Simulation summary

IrCr2 [Fd-3m], -0.5% biaxial strain in the (001) plane
functional: PBEsol
volume: 11.9 Å³/atom

AuScBaSe3 [P21/m]
functional: r²SCAN
volume: 25.9 Å³/atom

Cu5AgNi2 [C2/m], +2% biaxial strain in the (010) plane
functional: r²SCAN
remark: doubtful
volume: 12.2 Å³/atom

NaCl-type BiPu
functional: MS1
volume: 31.5 Å³/atom

SnPb5Te6 [C2/m]
functional: MACE-MPA-0 (machine-learned potential)
volume: 35.0 Å³/atom

C10Cl8 [P21/c]
functional: PBEsol+D3(BJ)
volume: 16.2 Å³/atom
measured: volume 17.53 Å³/atom (100 K, diffraction)

MoNb10 [C2/m]
functional: r²SCAN
volume: 17.8 Å³/atom

L12 Cu3Pd, -1.5% uniaxial strain along [110]
functional: EAM (force field)
volume: 12.6 Å³/atom
measured: unstrained Cu3Pd (Pm-3m): volume 12.56 Å³/atom (diffraction)

W4SeTe7 [Pm]
functional: rev-vdW-DF2
volume: 24.9 Å³/atom

BaAl2TiO6 [R-3], R-3 order with 33% unlike pairs
functional: r²SCAN
volume: 13.7 Å³/atom

Al5Ni2PtCo2 [P4/mmm]
functional: r²SCAN
volume: 12.1 Å³/atom

cubic perovskite TaKO3, started as P4mm
functional: WC
volume: 12.7 Å³/atom
measured: volume 12.69 Å³/atom (298 K, diffraction)

ZnRu2W [P4/mmm]
functional: WC
volume: 14.1 Å³/atom

SnFe3 [P63/mmc], +0.5% uniaxial strain along [1-100]
functional: PBEsol
volume: 13.2 Å³/atom
measured: unstrained SnFe3 (P63/mmc): volume 13.98 Å³/atom (diffraction)

TiHfO4 [Cmmm]
functional: HSE06
volume: 11.3 Å³/atom

antiperovskite Ca3SnO [Pm-3m]
functional: mBEEF
volume: 23.0 Å³/atom
measured: volume 22.59 Å³/atom (diffraction)

Ti3O [R32], at 2 GPa
functional: GFN1-xTB (tight binding)
volume: 13.8 Å³/atom
measured: Ti3O (P-31c) at ambient pressure: volume 13.72 Å³/atom (diffraction)

C4H4N8O2 [P21/c]
functional: r²SCAN+D3(BJ)
volume: 9.8 Å³/atom
measured: volume 10.03 Å³/atom (153 K, diffraction)

V2MgS4 [Fd-3m], spins parallel
functional: LDA
volume: 18.1 Å³/atom

CrMoRu6 [P-6m2], +1% uniaxial strain along [11-20]
functional: MACE-MPA-0 (machine-learned potential)
volume: 14.1 Å³/atom

MoGe2 [P6222]
functional: r²SCAN
volume: 15.0 Å³/atom
measured: MoGe2 (Pnma): volume 15.65 Å³/atom (diffraction)

Ag2LiSbSe4 [I-42m]
functional: r²SCAN
volume: 27.3 Å³/atom

SnAuZr [P63mc]
functional: PET-OMAD-S (machine-learned potential)
volume: 20.2 Å³/atom

Ba2UP2O10 [C2/m]
functional: r²SCAN
volume: 15.7 Å³/atom
measured: volume 15.35 Å³/atom (293 K, diffraction)

InNb6Ti [Amm2], at 3 GPa
functional: SevenNet-0 (machine-learned potential)
volume: 18.3 Å³/atom

CoTaTi [Fmmm], +1.5% biaxial strain in the (010) plane
functional: PBEsol
volume: 14.8 Å³/atom

WRu4Ag3 [I4/mmm]
functional: HSEsol
volume: 14.6 Å³/atom

Ta4TiHf3Si4 [Amm2], -3% uniaxial strain along [010]
functional: PET-OMat-S (machine-learned potential)
volume: 17.3 Å³/atom

Li2Au2La [I4/mmm], -0.8% biaxial strain in the (001) plane
functional: PBEsol+D3(BJ)
volume: 19.2 Å³/atom

Ir2ScHf [P42/mmc]
functional: r²SCAN+rVV10
volume: 16.9 Å³/atom

MnCoZn2 [I4/mmm], at 9 GPa
functional: r²SCAN
volume: 12.0 Å³/atom

MnIn3Zn2S8 [R-3m]
functional: LDA
remark: doubtful
volume: 19.4 Å³/atom